Calculated properties

At the HSE level, Pt_Fe in mawbyite (H2PbFe2As2O10) (16.7% Pt) (remark: not the ground state) shows a calculated occupied-unoccupied gap of 0.303 eV, a cell spin magnetic moment of 24 μB and a highest spin moment of any atom of 3.998 μB.
According to GGA-PBEsol, half-Heusler LuNiSb (space group F-43m) (remark: doubtful: the gap is so narrow that the bands may be inverted) has an electron band mass of 0.70 m0.
At the GGA-PBE level, Ti_Nb in HfTaNbC3 (space group P3m1) (1 in 4) shows a ΔE_sub of -0.6 eV.
At the MACE-MPA-0 (machine-learned potential) level, a neutral In vacancy (site 1 of 2) in In2GaAlAs4 (space group R3m) (32-atom cell, from the pure elements) shows a formation energy of 2.1 eV.
At the GGA-PBE level, a (100)-oriented surface of Sr2Pb3 (space group P4/mbm) (8.4 Å film) shows an E_surf of 0.5 J/m2.
At the PBE+D3(BJ) level, C_Ga in β-GaSe (1 in 16) (remark: doubtful) shows a ΔE_sub of 4.7 eV.
At the vdW-DF2 level, the (001) surface of orthorhombic Bi2Se3 (space group Pnma) (5.7 Å film) shows a CBM depth below vacuum of 4.6 eV.
According to r²SCAN, B_C (next to 2 Cr, 3 Ti and 1 V) in Ti4VCrC4 (space group P-1) (1 in 12) has an average DOS within approximately ±0.4 eV of the Fermi level of 0.523 states/eV per atom.
At the HSEsol level, the (10-10) surface of wurtzite InN (space group P63mc) (6.2 Å film) shows an ionization energy of 5.8 eV.
At the PBE+D3 level, Te_As in Al2AsSb (space group P-4m2) (1 in 8) (remark: doubtful: it includes the strain energy of another functional's geometry) shows a ΔE_sub of 1.0 eV.
Experimentally, undoped BP (zinc blende, F-43m) has a band gap of 2.0 eV. At the GGA-PBE level, Ge substituting for P in wurtzite BP (space group P63mc) (1 in 18) shows a calculated maximum gap around the Fermi energy of 0.873 eV and a calculated occupied-unoccupied gap of 0.000 eV.
Experiment gives the (110) surface of InP (F-43m) an ionisation energy of 5.69 eV ((110) face, photoelectric threshold). At the HSE06@PBE level, a (110)-oriented surface of zinc blende InP (space group F-43m) (6.2 Å film) shows an ionization energy of 5.6 eV.
At the GGA-PBE level, neutral N_Ge in SnGeSiN4 (space group P21/m) (28-atom cell, from the pure elements) shows a formation energy of 6.9 eV.
At the PBEsol+D3 level, a 2D form of InGaS2 (space group P-3m1) (3 layers) shows a reciprocal of the direction-averaged inverse hole effective mass of 4.870 m0.
At the SevenNet-l3i5 (machine-learned potential) level, neutral Vac_La in tetragonal LaNbO4 (24-atom cell, from the pure elements) shows a formation energy of 14.0 eV.
According to HSEsol, Ba substituting for La in LaTeCl (space group P4/nmm) (25% Ba) has a calculated maximum gap around the Fermi energy of 1.311 eV and a calculated occupied-unoccupied gap of 0.000 eV.
At the GGA-PBEsol level, a neutral S-on-C antisite in Ga2CS (space group Cm) (under +3.6% of biaxial strain in the (10-10) plane (on the ordered crystal's own axes), 32-atom cell) shows a mean radial displacement of the defect's first coordination shell (positive outward) of 0.379 Å and a displacement d_max of the most displaced host atom of 0.419 Å.
At the PBE+D3(BJ) level, Hf2ZrS6 (space group C2/m) shows an atomic volume of 22 Å³/atom.
At the GGA-PBE level, Pb_In (site 4 of 4) in Pd2In2Bi (space group P3m1) (8.33% Pb) shows an average DOS within approximately ±0.4 eV of the Fermi level of 0.432 states/eV per atom.
According to PET-MAD-S 1.6 (machine-learned potential), neutral Vac_Se in pyrite-type PdSe2 (24-atom cell, Pd-rich) has a formation energy of 0.8 eV.
Experiment gives ZnTe (cubic, F-43m) an electron affinity of 3.5 eV. At the GGA-PBE level, a (110)-oriented surface of sphalerite ZnTe (19.3 Å film) shows a CBM depth below vacuum of 3.4 eV.
In experiments on YTaO4 (P2/c), the volume is 12.25 Å³/atom (diffraction). At the GGA-PBE level, YTaO4 (space group C2/m) shows an atomic volume of 15 Å³/atom.
At the r²SCAN level, neutral Vac_P (next to 3 Al and 1 In) in InAl2P2As (space group P3m1) (24-atom cell) (remark: doubtful: the moment doesn't fit the electron count, so bands are partly filled on this k-mesh) shows a cell spin magnetic moment of 0.777 μB and a highest spin moment of any atom of 0.052 μB.
At the GGA-PBE level, neutral Vac_As (site 2 of 2) in Ga2AlAsSb2 (space group Cm) (36-atom cell, from the pure elements) (remark: doubtful) shows a formation energy of 2.8 eV.